Calculated properties

When orthorhombic Mg₂ZrSiO₆ (Pmm2) is calculated with MACE-MPA-0+D3(BJ) (machine-learned potential), the atomic volume is 12.1 Å3/atom. We ran DFT-PBEsol on trigonal CoNiAl₂ (P3m1) and found that its net magnetic moment μ is 0.31 μ_B/atom. When fcc Cu is calculated with RPBE, the electronic density of states near the Fermi level (within about 0.2 eV) is 0.311 states/eV per atom, the avg. Fermi velocity v_F is 10.79 10⁵ m/s, the G_VRH is 46.50 GPa, the polycrystalline Young's modulus (Hill) is 123.9 GPa, the C11 is 155.3 GPa and the C12 is 107.0 GPa. Experimentally, it has a shear modulus of 44 GPa (approximate value), a Young's modulus of 125 GPa (fcc, 298 K), a C11 of 168 GPa (fcc, single crystal) and a C12 of 123.9 GPa (single crystal, 293 K, adiabatic). We ran rSCAN on trigonal VTaNbC₃ (P3̄m1) (P3̄m1-ordered, unlike-pair fraction 0%) and found that its electronic density of states near the Fermi level (within about 0.4 eV) is 0.422 states/eV per atom. We ran DFT-PBEsol on tetragonal NaAlH₄ (P4₂/nmc) and found that its effective mass of electrons is 0.63 m_0. When hexagonal TaNb₅N₆ (P6̄2m) (ε_biax = +0.8% in the (0001) plane) is calculated with DFT (LDA), the atomic volume is 10.6 Å3/atom. We ran DFT-HSE06 on orthorhombic Pb₂TiSnO₆ (Pmm2) and found that its theoretical E_g (direct) is 3.154 eV. When trigonal LaYO₃ (P3m1) (ε_biax = +4.5% in the (101̄0) plane) is calculated with DFT-r2SCAN, the unit-cell parameter c is 6.261 Å, the crystallographic density D_x is 5.867 g/cm3, the average nearest-neighbor distance is 2.299 Å, the minimum first-shell distance around Y is 2.240 Å, the longest Y–neighbour distance in the first coordination sphere is 2.263 Å and the out-of-plane strain normal to (101̄0) is -4.477 %. We ran DFT-PBEsol on rhombohedral Pt₃RhAl₄ (R3) and found that its electronic density of states near the Fermi level (within about 0.2 eV) is 0.466 states/eV per atom. We ran rSCAN on orthorhombic Ca₃Y₃Sn₂ (Pmmm) and found that its electronic density of states near the Fermi level (within about 0.2 eV) is 0.925 states/eV per atom. When trigonal MgCd₃Sn₂O₆ (P3m1) is calculated with DFT-PBEsol, the formation energy from the elements is -1.23 eV/atom. When monoclinic ZnCd₂WN₄ (Pc) ((001) in-plane biaxial strain of +1.5%, no out-of-plane cell relaxation) is calculated with PBE0@PBE, the theoretical E_g (direct) is 3.228 eV. When fluorite-type MgF₂ is calculated with DFT-r2SCAN, the theoretical E_g (direct) is 8.030 eV. As measured, MgF2 (P42/mnm) has a band gap of 12.4 eV (reflectance). We ran PET-OMat-S (machine-learned potential) on rhombohedral In₅Ga₂P₄As₃ (R3m) (ε_biax = +2% in the (112̄0) plane) and found that its E(ε) − E(0) is 7.548 meV atom⁻¹ and its mean in-plane normal stress in the tension-positive convention is 2.235 GPa. When monoclinic SnGeSi₂O₈ (C2) is calculated with DFT-PBE, the effective mass of electrons is 0.61 m_0. We ran DFT-PBEsol on monoclinic Ga₅Al₃As₂Sb₆ (Pm) (+0.8% [010] uniaxial strain) and found that its longest As–neighbour distance in the first coordination sphere is 2.543 Å and its average lateral strain is -0.211 %. When trigonal InGa₃Se₂S₂ (P3m1) is calculated with PBE+D4, the theoretical E_g (direct) is 0.939 eV. We ran DFT-PBE on hexagonal LaCrGe₃ (P6₃/mmc) (-3% [112̄0] uniaxial strain) and found that its electronic density of states near the Fermi level (within about 0.2 eV) is 0.400 states/eV per atom, its spin polarisation in the vicinity of the Fermi level is -45.27 %, its largest local magnetic moment (spin contribution) is 1.553 μB, its E(ε) − E(0) is 10.44 meV atom⁻¹ and its σ (uniaxial, tension positive) is -5.712 GPa. Experiment gives unstrained LaCrGe3 (hexagonal perovskite, P63/mmc) an ordered moment of 1.4 μB (for Cr, 5 K, neutron powder diffraction). When monoclinic InCrV₂O₈ (C2/m) is calculated with DFT-PBEsol, the unit cell dimension a is 8.363 Å, the cell parameter along the b axis is 5.620 Å, the unit-cell parameter c is 6.355 Å, the crystallographic density D_x is 4.410 g/cm3, the average nearest-neighbor distance is 1.766 Å and the angle β between the conventional lattice vectors a and c is 90.24 degrees. We ran RPBE on monoclinic K₂SnCl₆ (P2₁/c) and found that its theoretical bandgap is 3.02 eV. We ran HSE06+D3(BJ) on tetragonal ordered KCl₀.₅Br₀.₅ (P4/mmm) and found that its theoretical E_g (direct) is 5.417 eV. We ran DFT-r2SCAN on trigonal Ga₂BSbAs₂ (P3m1) and found that its crystallographic density D_x is 5.497 g/cm3, its average nearest-neighbor distance is 2.298 Å, its unit cell dimension a is 3.904 Å, its unit-cell parameter c is 9.654 Å and its mean bond length between the B site and its 4 nearest neighbours is 2.299 Å. We ran r2SCAN+rVV10 on orthorhombic Si₅CGe₄ (Imm2) (ε_biax = +1.5% in the (001) plane) and found that its atomic volume is 18.9 Å3/atom. When cubic NbGe (Fm3̄m) is calculated with DFT-PBE (remark: without LO-TO splitting), the highest optical phonon frequency at Γ is 254 cm-1. When GaS (F-43m) is calculated with PBEsol+D3(BJ), the DOS at E_F is 0.810 states/eV per atom and the avg. Fermi velocity v_F is 3.679 10⁵ m/s. When monoclinic Fe₃Co₃Pd₂Ni₄ (Cm) (+2.4% [100] uniaxial strain) is calculated with DFT-PBEsol, the atomic volume is 11.5 Å3/atom. When tetragonal WVN₂ (P4/mmm) is calculated with AM05 (remark: doubtful: it includes the strain energy of another functional's geometry), the formation energy from the elements is -0.67 eV/atom. We ran DFT-PBEsol on orthorhombic GeSi₅ (Pmma) (remark: doubtful) and found that its effective mass of electrons is 0.26 m_0. When rhombohedral Li₂TaNbO₆ (R3̄) is calculated with PBE+U, the theoretical E_g (direct) is 2.969 eV. When rhombohedral Ga₆InN₇ (R3̄m) (under an applied pressure of 6 GPa) is calculated with DFT-PBEsol, the theoretical E_g (direct) is 0.925 eV. When alpha-MnSe is calculated with PET-OMat-S (machine-learned potential) (remark: not the ground state), the atomic volume is 19.9 Å3/atom. In experiments on it, the volume is 20.66 Å³/atom (diffraction). When cubic Cs₄ZnCl₆ (Im3̄m) is calculated with DFT-PBEsol, the bulk modulus B_0 is 12 GPa.